Calculated properties

Crystal & Symmetry & Case & Method & Remark & Result & observed \\
\hline
NiSrBaSbO$_6$ & F$\bar{4}$3m, #216 & under biaxial strain of -2% in the (001) plane & GGA-PBEsol & - & mean atomic volume 12.0 Å^3/atom & - \\
BiTe & P6$_3$/mmc, #194 & - & r²SCAN & - & formation energy per atom 0.01 eV per atom & BiTe (P-3m1): formation enthalpy = -34 kJ/mol, or -0.1762 eV/atom (298 K, EMF of concentration cells) \\
Fe$_3$CrLi$_4$O$_8$ & P2/m, #10 & under biaxial strain of -0.8% in the (001) plane & r²SCAN & - & net magnetization 1.12 μ_B/atom & - \\
CrLiS$_2$ & C2/m, #12 & P = 6 GPa & GGA-PBEsol & - & largest single-site spin moment (m$_{max}$) 2.446 μ_B & CrLiS2 (phase not stated) at ambient pressure: ordered moment = 2.26 μB (for Cr, 4.2 K) \\
Co$_5$RuW$_2$ & Amm2, #38 & -3% [010] uniaxial strain & r2SCAN+rVV10 & - & theoretical VBM–CBM gap 0.00 eV & - \\
SrGe$_2$I$_6$ & C2/m, #12 & - & mBEEF & - & theoretical minimum direct energy gap 2.731 eV & - \\
LiBGeO4 & I-4 & +1% biaxial strain in the (110) plane, other dimensions held & GW (G₀W₀@PBE) & - & theoretical minimum direct energy gap 7.735 eV & - \\
PuSe$_2$ & P4/nmm, #129 & under biaxial strain of +1.5% in the (001) plane & TASK & - & net magnetization 1.65 μ_B/atom & - \\
rutile NbO$_2$ & P4$_2$/mnm, #136 & - & rSCAN & - & DOS near E$_F$ (about ±0.2 eV) 0.469 states/eV per atom & - \\
GaIn$_3$PAs$_3$ & Cm, #8 & - & HSE & - & theoretical minimum direct energy gap 0.672 eV & - \\
Pt$_4$FeNi$_3$ & P4/mmm, #123 & - & PBEsol+SOC & - & theoretical VBM–CBM gap 0.00 eV & - \\
hexagonal SrNiO3 & P63/mmc & +3% uniaxial strain along [1-100] & PET-OMat-S+D3(BJ) (machine-learned potential) & - & E$_{strain}$ 5.079 meV/atom; longitudinal stress in uniaxial tension (+) or compression (−) 4.455 GPa & - \\
C5H16N2O10P2 & P-1 & at 2 GPa & optPBE-vdW & doubtful: the cell isn't fully relaxed & mean atomic volume 8.3 Å^3/atom & C5H16N2O10P2 (P-1) at ambient pressure: volume = 8.76 Å³/atom (193 K, diffraction) \\
FeCo4Cu8 & C2/m & at 8 GPa & HSE & - & net magnetization 0.87 μ_B/atom & - \\
Co3RuAl2 & Cm & on the lattice of Co3NiAl2 & HSE & doubtful: the cell isn't fully relaxed & DOS near E$_F$ (about ±0.2 eV) 0.151 states/eV per atom; near-E$_F$ spin polarization 92.45 %; largest single-site spin moment (m$_{max}$) 1.771 μ_B & - \\
L10 IrNb & - & - & PET-MAD-S 1.6 (machine-learned potential) & - & mean atomic volume 16.0 Å^3/atom & volume = 15.67 Å³/atom (diffraction) \\